DFT results

compound & space group & system & observed & functional & remark & result \\
\hline
strontium magnesium arsenide (SrMg$_{2}$As$_{2}$) & #164 & - & - & PBEsol & - & average volume per atom 24.6 Å³ per atom \\
SrCuGe & P63/mmc & +0.8% biaxial strain in the (11-20) plane & - & r2SCAN & without LO-TO splitting & top zone-centre optical mode 223 cm⁻¹ \\
lithium silver silicide (LiAg$_{2}$Si) & #225 & - & - & AM05 & without LO-TO splitting & top zone-centre optical mode 363 cm⁻¹ \\
titanium platinum nitride (Ti$_{2}$PtN) & #166 & - & - & PET-OMat-S (machine-learned potential) & - & VRH shear modulus G 99.90 GPa; Hill-averaged Young's modulus 257.1 GPa; elastic stiffness c11 344.8 GPa; elastic stiffness c12 102.9 GPa; elastic stiffness c13 131.7 GPa; elastic stiffness c33 395.1 GPa \\
intermetallic MoAg$_{3}$ & #47 & - & - & LDA & doubtful: it includes the strain energy of another functional's geometry & heat of formation 0.45 eV atom⁻¹ \\
BaScPdCd & R3m & - & - & HSE06 & - & theoretical band gap 0.00 eV \\
calcium nitride hydride & #166 & - & Ca2NH (Fd-3m): volume 16.28 Å³/atom (293 K, diffraction) & r2SCAN & - & average volume per atom 16.0 Å³ per atom \\
strontium thioaluminate & #97 & - & - & DSH & - & theoretical band gap 5.86 eV \\
Heusler Co$_{2}$SiTi & - & - & - & LDA & without LO-TO splitting & top zone-centre optical mode 334 cm⁻¹ \\
cesium potassium cadmium oxide (CsKCdO$_{2}$) & #12 & - & - & MACE-MPA-0 (machine-learned potential) & without LO-TO splitting & top zone-centre optical mode 395 cm⁻¹ \\
Al$_{2}$As$_{3}$B & #156 & - & - & r2SCAN & - & density ρ 4.027 g/cc; average nearest-neighbor distance ⟨d$_{NN}$⟩ 2.270 Å; a 3.814 Å; unit-cell edge length c 9.480 Å; average nearest-neighbor distance at the 4-coordinate B site 2.242 Å \\
YCo2BSi & I4mm & - & - & HSE06 & - & elastic stiffness c33 155.5 GPa; elastic stiffness c44 137.0 GPa; polycrystalline Poisson's ratio ν (Hill average) 0.178; v$_{L}$ (polycrystal) 6.882 km/s; speed of sound (shear waves, polycrystal) 4.308 km/s; Debye temperature derived from elastic moduli 605.2 K \\
ClIrTe & #156 & - & - & rev-vdW-DF2 & - & average volume per atom 23.6 Å³ per atom \\
Ge$_{2}$La$_{2}$Se & #166 & under 4 GPa & - & r2SCAN & - & average volume per atom 24.7 Å³ per atom \\
Ruddlesden-Popper Ba$_{2}$O$_{4}$Zr & - & [100] axis strained uniaxially by +2% & - & PBEsol & - & theoretical band gap 2.91 eV \\
alumina & #62 & - & Al2O3 (R-3c): band gap 9.0 eV & HISS & doubtful: the cells may differ in a second way, such as a distortion that only some of them made, so their differences needn't come from the stated change & theoretical minimum vertical band gap 6.679 eV \\
S$_{5}$Se$_{3}$Sn$_{2}$WZr & #1 & - & - & HSE06 & - & heat of formation -0.65 eV atom⁻¹ \\
Ca$_{3}$GeSn$_{2}$Te$_{6}$ & #1 & - & - & optB88-vdW & doubtful & hole eff. mass (directional harmonic avg.) 0.135 m0 \\
strontium magnesium titanium nitride (SrMgTi$_{2}$N$_{4}$) & #99 & - & - & HLE17 & doubtful & electron effective mass m* 0.39 m0 \\
beta-cristobalite SiO2 & I-42d & +1.5% shear strain between [110] and [001] & unstrained SiO2 (P42/mnm): optical gap 8.75 eV (single crystal, 290 K, optical absorption threshold) & HSE06 & - & theoretical minimum vertical band gap 7.577 eV; strain-induced change in total energy 0.310 meV per atom; shearing stress (τ) 0.418 GPa \\
Na2TlInBr4 & P2/m & -3% uniaxial strain along [100] & - & HSE06 & - & a 7.460 Å; lattice parameter b 4.482 Å; unit-cell edge length c 8.070 Å; density ρ 4.452 g/cc; average nearest-neighbor distance ⟨d$_{NN}$⟩ 3.082 Å; shortest Br nearest-neighbour distance 2.994 Å \\
CaAu2Sn2 & P21/m & - & - & PBEsol & doubtful & mean density of states in a window of roughly ±0.2 eV centred on E$_{F}$ 0.325 states/eV per atom \\
P$_{3}$PbSbSn$_{2}$Zn & #1 & - & - & PET-OMAD-S (machine-learned potential) & without LO-TO splitting & top zone-centre optical mode 324 cm⁻¹ \\
magnesium lanthanum nickel phosphide (MgLaNi$_{2}$P$_{2}$) & #164 & - & - & LAK & - & theoretical band gap 0.00 eV \\
barium ruthenium rhodium germanide (Ba$_{2}$RuRhGe$_{2}$) & #115 & - & - & revTPSS & - & heat of formation -0.60 eV atom⁻¹ \\
europium indium aluminum germanide (EuInAlGe$_{2}$) & #156 & - & - & PBEsol & - & density ρ 6.328 g/cc; average nearest-neighbor distance ⟨d$_{NN}$⟩ 2.716 Å; a 4.351 Å; unit-cell edge length c 7.028 Å; average nearest-neighbor distance at the 6-coordinate Eu site 3.052 Å \\
calcium silver magnesium silicide (CaAgMgSi$_{2}$) & #119 & - & - & MS-PBEl & - & average volume per atom 20.1 Å³ per atom \\
potassium samarium selenide (KSmSe$_{2}$) & #166 & under 0.5 GPa & - & HSE06 & - & theoretical band gap 0.00 eV \\
ordered Mg$_{0.4}$Cd$_{0.6}$Se & #119 & (001)-plane biaxial strain: -0.5% & - & HSE06 & - & theoretical minimum vertical band gap 2.232 eV \\
HfO$_{8}$P$_{2}$Sr & #12 & - & - & HSE06 & - & theoretical band gap 6.63 eV \\
Hg4ZnS5 & I-4m2 & +1% uniaxial strain along [100] & - & optPBE-vdW & - & average volume per atom 26.0 Å³ per atom \\
titanium tungsten nitride (TiW$_{2}$N$_{3}$) & #155 & - & - & PBEsol & - & room-temperature resistivity 21.5 μΩ·cm \\